Calculated properties

When W2CoAl5 (P4/mmm) is calculated with MACE-MPA-0 (machine-learned potential), the elastic constant C11 is 183.4 GPa, the elastic constant C12 is 187.9 GPa, the elastic constant C13 is 108.2 GPa, the elastic constant C33 is 320.7 GPa and the elastic constant C44 is 89.56 GPa.
When PbGeO$_{2}$ (P4/nmm) is calculated with rev-vdW-DF2, the elastic constant C11 is 82.72 GPa, the elastic constant C12 is 82.81 GPa, the elastic constant C13 is 13.46 GPa, the elastic constant C33 is 30.55 GPa and the elastic constant C44 is 19.68 GPa.
Experiment gives Fe (Im-3m) a C11 of 242 GPa (α, single crystal, 293 K, ultrasonic), a C12 of 141 GPa (α, bcc, single crystal, 298 K), a C44 of 121.9 GPa (extrapolated to 0 K, ultrasonic), a Poisson's ratio of 0.28 (welded), a longitudinal speed of sound of 5.95 km/s (polycrystal, 295 K) and a transverse speed of sound of 3240 m/s (298 K, Armco iron). When bcc Fe is calculated with LDA, the elastic constant C11 is 367.5 GPa, the elastic constant C12 is 204.2 GPa, the elastic constant C44 is 150.5 GPa, the Poisson's ratio (Hill average) is 0.302, the longitudinal speed of sound in a polycrystal is 6.849 km/s and the transverse speed of sound in a polycrystal is 3.646 km/s.
When TiGe (F$\bar{4}$3m) is calculated with PBEsol (remark: doubtful: the cell is unstable against strain in DFT), the elastic constant C11 is 54.76 GPa, the elastic constant C12 is 72.11 GPa and the elastic constant C44 is -17.08 GPa.
When ZnSn$_{3}$O$_{4}$ (P4mm) is calculated with MACE-MPA-0+D3(BJ) (machine-learned potential), the elastic constant C11 is 89.78 GPa, the elastic constant C12 is 69.37 GPa, the elastic constant C13 is 19.79 GPa, the elastic constant C33 is 25.20 GPa and the elastic constant C44 is -14.03 GPa.
We ran PET-OMat-S (machine-learned potential) on MnZnSeTe (P3m1) (remark: not the ground state) and found that its elastic constant C11 is 67.44 GPa, its elastic constant C12 is 44.67 GPa, its elastic constant C13 is 39.08 GPa, its elastic constant C33 is 83.74 GPa and its elastic constant C44 is -2.10 GPa.
When Fe3Co2Ni (P-3m1) is calculated with SevenNet-0 (machine-learned potential), the elastic constant C11 is 163.6 GPa, the elastic constant C12 is 79.67 GPa, the elastic constant C13 is 50.52 GPa, the elastic constant C33 is 207.0 GPa and the elastic constant C44 is 18.54 GPa.
Experiment gives Pt (Fm-3m) a C11 of 346.7 GPa (single crystal, 300 K), a C12 of 251 GPa (fcc) and a C44 of 76.5 GPa (single crystal, 300 K). When face-centered cubic Pt is calculated with GFN1-xTB (tight binding), the elastic constant C11 is 198.3 GPa, the elastic constant C12 is 191.1 GPa and the elastic constant C44 is -24.12 GPa.
When Na$_{6}$CS (P$\bar{6}$m2) is calculated with PET-OMat-S (machine-learned potential), the elastic constant C11 is 17.97 GPa, the elastic constant C12 is 33.19 GPa, the elastic constant C13 is 10.03 GPa, the elastic constant C33 is 43.65 GPa and the elastic constant C44 is 7.05 GPa.
We ran PBEsol on Sr4GeBr4 (P-43m) and found that its elastic constant C11 is 34.94 GPa, its elastic constant C12 is 19.15 GPa and its elastic constant C44 is 0.01 GPa.
We ran PET-OMat-S (machine-learned potential) on CaPt$_{2}$Cd (Fm$\bar{3}$m) (remark: doubtful: the cell is unstable against strain in DFT) and found that its elastic constant C11 is 51.68 GPa, its elastic constant C12 is 118.8 GPa and its elastic constant C44 is 48.42 GPa.
When Pt2P (Fm-3m) is calculated with r²SCAN (remark: doubtful: the cell is unstable against strain in DFT), the elastic constant C11 is 104.9 GPa, the elastic constant C12 is 262.1 GPa and the elastic constant C44 is 33.64 GPa.